Computed values

We ran rVV10 on Ge2BiGaTe5 [P3m1] (external pressure of 3 GPa) and found that its volume is 29 Å³ per atom.

When Zr (Im-3m) is measured, the volume is 23.72 Å³/atom (diffraction). When β-Zr is calculated with optB88-vdW, the volume is 23 Å³ per atom.

We ran MACE-MPA-0 (machine-learned potential) on indium scandium oxide (In3ScO6) [R3] and found that its volume is 13 Å³ per atom.

Measurements on unstrained NiAl (Pm-3m) find a volume of 11.96 Å³/atom (diffraction). When B2 NiAl [Pm-3m] ((001) biaxial strain, ε = -1%) is calculated with MEAM (force field), the volume is 12 Å³ per atom.

When aluminum indium gallium antimonide (AlInGa2Sb4) [Pm] ((001) biaxial strain, ε = +0.8%) is calculated with PET-OMAD-S (machine-learned potential), the volume is 30 Å³ per atom.

When titanium indium aluminum carbide (Ti4InAlC2) [P-6m2] ((0001) biaxial strain, ε = -3%) is calculated with GGA-PBE, the volume is 14 Å³ per atom.

We ran GGA-PBEsol on hafnium tungsten nitride (HfWN2) [P-6] and found that its volume is 11 Å³ per atom.

Experiment gives unstrained BaTiO3 (Pm-3m) a volume of 12.89 Å³/atom (diffraction). When cubic BaTiO3 ((001) biaxial strain, ε = +2.4%) is calculated with r²SCAN, the volume is 13 Å³ per atom.